Calculated properties

Tl₂SrPu₃O₁₂ (#12); r²SCAN shifted to the HSE06 gap; calculated E_onset − E_g 0.02 eV; direct absorption edge (α = 10 μm⁻¹) 2.58 eV; direct absorption coefficient at 589 nm 0.00 per μm; ideal solar conversion efficiency of a 0.5 micron thick PV cell without phonon-assisted absorption 11.2 %
Ta₃MnAl₂C (#227); r2SCAN; main component V_zz of the EFG tensor at Ta -23.7 ×10²¹ V/m²; η_Q(Ta) 0.46; abs(C_Q) for Ta 1819 MHz; highest Ta NQR frequency 381 MHz; main component V_zz of the EFG tensor at Mn 1.63 ×10²¹ V/m²; η_Q(Mn) 0.00
SrPdScSe₃ (#63); r2SCAN; average volume per atom 23.1 Å^3/atom
BaMoRuP₂ (#119); r2SCAN; main component V_zz of the EFG tensor at P 2.65 ×10²¹ V/m²; η_Q(P) 0.70
NaBaBiHfO₆ (#216); r²SCAN + SOC; VB spin splitting 0.00 meV; spin splitting of the conduction band 0.00 meV
VO₂F (#19); r2SCAN; number of 3d electrons per vanadium atom in filled states 2.8; barycentre of the filled part of the V 3d band referenced to the valence band edge E_v -3.36 eV; number of 2p electrons per oxygen atom in filled states 4.7; barycentre of the filled part of the O 2p band referenced to the valence band edge E_v -2.20 eV; number of 2p electrons per fluorine atom in filled states 5.5; barycentre of the filled part of the F 2p band referenced to the valence band edge E_v -2.54 eV
Sr₃IrO₆ (#14); r2SCAN; m*_DOS (electrons) 2.0 m_e; 300 K effective density of conduction-band states N_C 6.9e+19 cm^-3; gap to the next-higher conduction band in the same spin channel 0.22 eV; m_h* 4.5 m_e; density-of-states mass m_d* for holes 5.3 m_e; 300 K effective density of valence-band states N_V 3.1e+20 cm^-3
CdSeCl (#10); r²SCAN+rVV10; average net Bader charge per Cd atom 0.98 e; average net Bader charge per Se atom -0.34 e; average net Bader charge per Cl atom -0.65 e
Sc₂Ni₃Pt₃ (#47); r2SCAN; modulus of rigidity (G) 92.2 GPa; Young's modulus 238 GPa; Poisson's ratio (μ) 0.29; D_calc 12.4 g/cm³; bulk modulus 186 GPa; universal anisotropy 0.30
CuNiInF6 (P-31c); r²SCAN+U; net spin moment 0.00 Bohr magnetons per atom
C₂₈H₂₂Cl₄N₂Pt (#2); r²SCAN+rVV10; hole effective mass at 15° from the c axis 2.8 m_e; effective mass of holes at 15° to the b-axis 4.3 m_e; m_h* (2° from a*) 47 m_e
ScCoPtSn (#216); r2SCAN; imaginary part of the interband dielectric function at 0.5 eV 2.5; imaginary part of the interband dielectric function at 0.75 eV 1.7; imaginary part of the interband dielectric function at 1 eV 10; imaginary part of the interband dielectric function at 1.25 eV 8.8; imaginary part of the interband dielectric function at 1.5 eV 18; imaginary part of the interband dielectric function at 2 eV 31
PrAg₂Si₂ (#139); r2SCAN; average volume per atom 19.3 Å^3/atom; vs lab value: volume = 19.15 Å³/atom (diffraction)
CaGeSi (#166); r2SCAN; average net Bader charge per Ca atom 1.37 e; average net Bader charge per Ge atom -0.66 e; average net Bader charge per Si atom -0.70 e
Li₂YNpCl₈ (#10); r²SCAN+rVV10 shifted to the HSE06 gap; direct absorption edge (α = 1 μm⁻¹) 3.45 eV; calculated E_onset − E_g 0.28 eV; direct absorption edge (α = 10 μm⁻¹) 6.90 eV; direct absorption coefficient at 589 nm 0.00 per μm; ideal solar conversion efficiency of a 0.5 micron thick PV cell without phonon-assisted absorption 1.8 %
CsCaInO₃ (#63); r2SCAN; hole effective mass along the c axis 0.94 m_e; effective mass of holes in the a direction 1.4 m_e
Y₃FeC₄ (#71); r2SCAN; bulk resistivity times mean free path along the axis where the product is largest 59.0 ×10⁻¹⁶ Ω m²
FeVF₆ (#148); HSE06; calculated band gap E_g 2.52 eV
BaPdS₂ (#63); r²SCAN+rVV10; number of 5p electrons per barium atom in filled states 6.0; barycentre of the filled part of the Ba 5p band referenced to the valence band edge E_v -12.80 eV; number of 4d electrons per palladium atom in filled states 8.9; barycentre of the filled part of the Pd 4d band referenced to the valence band edge E_v -2.89 eV; number of 3p electrons per sulfur atom in filled states 5.0; barycentre of the filled part of the S 3p band referenced to the valence band edge E_v -2.91 eV
Y8Ge3PSe3 (R-3m); r²SCAN+rVV10; average net Bader charge per Y atom 1.64 e; average net Bader charge per Ge atom -2.15 e; average net Bader charge per P atom -1.95 e; average net Bader charge per Se atom -1.54 e
Ca₂AgBiS₄ (#42); r²SCAN shifted to the HSE06 gap; calculated E_onset − E_g 0.13 eV; direct absorption edge (α = 10 μm⁻¹) 2.10 eV; direct absorption coefficient at 589 nm 10 per μm; ideal solar conversion efficiency of a 0.5 micron thick PV cell without phonon-assisted absorption 28.9 %
PbUNbO₆ (#163); HSE06; calculated direct gap E_g^dir 3.28 eV
Na₂ThUN₄ (#10); r2SCAN; E_above_hull 0.0 meV/atom; cohesive energy per atom 5.33 eV/atom; D_calc 7.54 g/cm³; energy of formation including the spin-orbit interaction -1.268 eV/atom
Mg₈RhCu₂ (#12); r2SCAN; Rh 4d partial density of states at the Fermi level per eV per Rh atom 0.40; Cu 3d partial density of states at the Fermi level per eV per Cu atom 0.041
double perovskite La₂MgIrO₆; r2SCAN; abs(C_Q) for Mg 2.55 MHz; highest Mg NQR frequency 0.693 MHz
NaSrCrF₆ (#14); r²SCAN+U; average net Bader charge per Na atom 0.91 e; average net Bader charge per Sr atom 1.75 e; average net Bader charge per Cr atom 2.05 e; average net Bader charge per F atom -0.79 e
GaRhSe₃ (#11); r²SCAN+rVV10; effective hole mass 2° away from the [101] direction 0.70 m_e; hole effective mass along b 1.2 m_e; hole effective mass at 25 degrees from the crystallographic a direction 3.3 m_e
CrMnPt₆ (#187); r2SCAN; net spin moment 0.00 Bohr magnetons per atom
BaBAsS4 (Pnma); r²SCAN+rVV10 shifted to the HSE06 gap; long-wavelength limit of the optical refractive index n_∞ 2.32; ion-clamped dielectric constant 5.38; index of refraction at 589 nm 2.45; long-wavelength refractive-index anisotropy 0.344; birefringence value (Δn) at λ = 589 nm 0.445; Abbe coefficient 13
La₂Sc₂Si₂C (#139); r2SCAN; average net Bader charge per La atom 1.48 e; average net Bader charge per Sc atom 1.61 e; average net Bader charge per Si atom -2.04 e; average net Bader charge per C atom -2.11 e
CuClF₁₀ (#14); r²SCAN+rVV10; number of 3d electrons per copper atom in filled states 8.8; barycentre of the filled part of the Cu 3d band referenced to the valence band edge E_v -2.24 eV; number of 3p electrons per chlorine atom in filled states 1.7; barycentre of the filled part of the Cl 3p band referenced to the valence band edge E_v -11.59 eV; number of 2p electrons per fluorine atom in filled states 5.3; barycentre of the filled part of the F 2p band referenced to the valence band edge E_v -4.14 eV
MgMn₅Se₆ (#12); r2SCAN; modulus of rigidity (G) 41.6 GPa; Young's modulus 104 GPa; Poisson's ratio (μ) 0.26; D_calc 5.33 g/cm³; bulk modulus 71.3 GPa; universal anisotropy 0.01